DFT results

compound  space group  case  functional  result  lab value
CsCr2NSe2  Pmm2  -  DFT-PBE  volume 20.9 Å³/atom  -
hexagonal tin monoxide  P6_3cm  -  DD-r2SCANH with spin-orbit coupling  excess of the least direct gap over the band gap by DD-r2SCANH 0.92 eV  -
Ac2NiMnO6  P4/mmm  -  r2SCAN+U  largest atomic moment 3.03 μB; magnetisation 0.48 T; size of the spin polarisation at Fermi level 100 %; lead of parallel spins over the best other order 27 meV per magnetic atom  -
monoclinic tantala  C2/m  -  DFT-r2SCAN  volume 13.8 Å³/atom  Ta2O5 (Pmmm): volume 12.73 Å³/atom (diffraction)
orthorhombic Ca1 Gd1 O6 Ru2  Pmn2_1  -  DFT-r2SCAN  net moment 0.40 μB/atom  -
orthorhombic barium thorate  Imma  -  DFT-r2SCAN  volume 18.3 Å³/atom  BaThO3 (Pm-3m): volume 17.98 Å³/atom (diffraction)
orthorhombic Pd4 Si4 Y3  Immm  compare: mixture  DFT (LDA)  volume in LDA 16.93 Å³ per atom; formation energy in LDA -1.043 eV per atom  -
monoclinic Cl2 Cs1 I4 Nb1  C2  -  DFT-r2SCAN  electronic permittivity by r2SCAN 4.36  -
trigonal thallium(I) sulfide  P-3  -  r2SCAN+rVV10  volume 29.0 Å³/atom  Tl2S (R3): volume 28.71 Å³/atom (diffraction)
trigonal lithium calcium aluminum fluoride  P312  -  DD-r2SCANH  computed band gap 14.18 eV  LiCaAlF6 (P-31c): optical gap 10.7 eV (optical absorption edge)
rhombohedral Cl3 I1 Sr2  R3m  -  r2SCAN+rVV10  net moment 0.00 μB/atom  -
monoclinic F8 Fe1 Ru1  C2/m  -  DFT-r2SCAN  density 3.30 g/cm³; energy above competing phases 7 meV/atom; cohesive energy 4.00 eV/atom  -
FeSi-type chromium monosilicide  -  -  DFT-r2SCAN  shear modulus 106.4 GPa; Young's modulus 259 GPa  Young's modulus 269.78 GPa
SrMn2P2  P-3m1  -  DFT-PBE  energy of formation -0.68 eV/atom  -
tetragonal Cl4 Fe1 Li1  P-42c  -  r2SCAN+rVV10  net moment 0.00 μB/atom  -
orthorhombic Cs1 Hg1 La1 Te3  Cmcm  -  DFT-r2SCAN  net moment 0.00 μB/atom  -
tetragonal As2 K1 Ru2  I4/mmm  -  DFT-r2SCAN  volume 21.6 Å³/atom  -
RbPaS3  Pm-3m  -  DFT-r2SCAN  density 4.72 g/cm³; energy above competing phases -64 meV/atom; cohesive energy 5.02 eV/atom  -
hexagonal B13 Ta2 Zr5  P-6m2  -  DFT-PBE  energy of formation -0.90 eV/atom  -
monoclinic Ba1 F7 V2  C2/c  -  DFT-r2SCAN  volume 13.4 Å³/atom  -
hexagonal Be3 Ca2 Si3 Yb1  P-6m2  -  DFT-r2SCAN  net moment 0.00 μB/atom  -
Cs2V5O13  I4mm  -  DFT-r2SCAN  energy of formation -2.57 eV/atom  -
cubic Ag4 Br5 Rb1  F-43m  -  HSEsol  energy of formation -0.63 eV/atom  -
scheelite-type KOsO4  -  -  DFT-HSE06  computed band gap 1.63 eV  -